Crystal	Symmetry	System	experiment	Theory	Remark	Result
rhombohedral HgGaSbTe	#160	-	-	HISS+SOC	doubtful: so small a gap may close between the k-points	calculated band-gap energy 0.09 eV
trigonal W2Cu intermetallic	#164	-	-	r2SCAN meta-GGA	-	calculated band-gap energy 0.00 eV
tetragonal tantalum titanium vanadium carbide Ta3TiV2C6	#99	-	-	r²SCAN+SOC	-	calculated band-gap energy 0.00 eV
trigonal silver dicyanamide	#152	+6.75% [0001]/[11-20] shear strain	-	HSE06 hybrid DFT	-	calculated band-gap energy 4.39 eV
orthorhombic Mo3Rh5 intermetallic	#38	-	-	rVV10	-	cell volume per atom 14.9 Å³/atom
orthorhombic W3Ta8Mo intermetallic	#71	-	-	PBEsol+DMFT	-	long-time d-shell moment in the paramagnet (maximum over sites) 0.063 μB; largest instantaneous d-shell magnetic moment 1.718 μB; quasiparticle mass enhancement 1/Z 1.007
ilmenite magnesium titanate	-	-	formation enthalpy -1572.8 kJ/mol (geikelite, 298.15 K)	DFT (PBEsol)	-	formation energy -3.04 eV atom⁻¹
tetragonal TiZn2Sn intermetallic	#123	-	-	PET-OMAD-S (machine-learned potential)	without LO-TO splitting	highest-frequency Γ mode without LO–TO splitting 252 1/cm
NiCo2GeSi2	P4mm	on the lattice of RuCo2GeSi2	-	PET-OMat-S (machine-learned potential)	without LO-TO splitting	highest-frequency Γ mode without LO–TO splitting 340 1/cm
B-Ta2O5	C2/c	-1% biaxial strain in the (001) plane	unstrained Ta2O5 (Amm2): band gap 4.0 eV (powder, diffuse reflectance)	HSE06 hybrid DFT	-	calculated minimum direct band gap 5.040 eV
orthorhombic Mg2BiPO6	#63	-	-	SevenNet-l3i5 (machine-learned potential)	-	formation energy -2.30 eV atom⁻¹
orthorhombic barium sulfate	#63	-	BaSO4 (Pnma): highest zone-centre phonon 1166 cm⁻¹ (295 K, Raman spectroscopy)	r2SCAN meta-GGA	without LO-TO splitting	highest-frequency Γ mode without LO–TO splitting 1122 1/cm